| Formula | Space group | System | Theory | Remark | Calculated band gap [eV] | experiment |
|---|---|---|---|---|---|---|
| LiNaNb2O6 | R3 | at 8 GPa | HSE06@PBE | - | 5.18 | - |
| CdSSeZn | P-6m2 | - | HSEsol | - | 2.08 | Cd0.5Zn0.5S0.5Se0.5 (wurtzite, P63mc): band gap = 2.43 eV (film, 300 K, optical transmission) |
| Cl3CsMn | R-3m | - | LDA | not the ground state | 0.89 | - |
| Br2Sb2TiZr | - | two-dimensional crystal | GGA-PBE | - | 0.00 | - |
| Co3Li4O8Ta | R-3m | - | r²SCAN | doubtful: the gap is so narrow that the bands may be crossed or inverted | 0.07 | - |
| AlInNSb | Cm | - | rVV10 | - | 0.00 | - |
| AlBe | P-6m2 | at 8 GPa | PBE+D3(BJ) | - | 0.00 | - |
| Ag2LiCl2Br | P3m1 | -1.5% biaxial strain in the (0001) plane | GGA-PBE | - | 1.74 | - |
| Ba2HfO6Pb | P4/mmm | - | HSEsol | - | 2.48 | - |
| Ni2RuSi8Ti | Cmmm | at 12 GPa | GGA-PBEsol | - | 0.00 | - |
| rutile F2Ni | P4_2/mnm | +2.4% isotropic strain within the (001) plane | GGA-PBEsol | - | 1.02 | unstrained F2Ni (P42/mnm): band gap = 9.0 eV |
| AlAs2In3P2 | Amm2 | Amm2 site ordering, fraction of unlike pairs = 42% | PBE0@PBE | - | 1.92 | - |
| Sc3GaN4 | Cmmm | - | GGA-PBE | - | 0.49 | - |
| thortveitite-type As2Mg2O7 | - | +1.6% strain along [100], no Poisson relaxation | GGA-PBEsol | - | 3.11 | - |
| Hf2Se6V | - | two-dimensional crystal, biaxially strained in plane by +2.4% | GGA-PBEsol | - | 0.00 | - |
| Al2GaP3 | Cm | - | HSE06@PBE | - | 2.39 | - |
| VReS2Te2 | P-6m2 | on the lattice of NbReS2Te2 | rev-vdW-DF2 | - | 0.00 | - |
| AlSb | - | at 3 GPa | PBE0@PBE | - | 2.32 | AlSb (cubic, F-43m) at ambient pressure: band gap = 1.62 eV (298 K) |
| Cd2HgS3 | P3m1 | -1% isotropic strain within the (0001) plane | PBEsol0 | - | 1.89 | - |
| SSeW | - | two-dimensional crystal | r²SCAN | - | 1.76 | - |
| HfNb2O8Zr | C222 | - | HSE03 | - | 0.00 | - |
| PbCl2 | Fm-3m | -1.5% uniaxial strain along [110] | PW91 | - | 3.36 | unstrained PbCl2 (orthorhombic, Pnma): band gap = 4.88 eV (298 K) |
| Hf2S7SeSn2 | Cm | - | PBE0 | - | 1.74 | - |
| KNbO3 | Amm2 | - | HSE06 | - | 3.26 | - |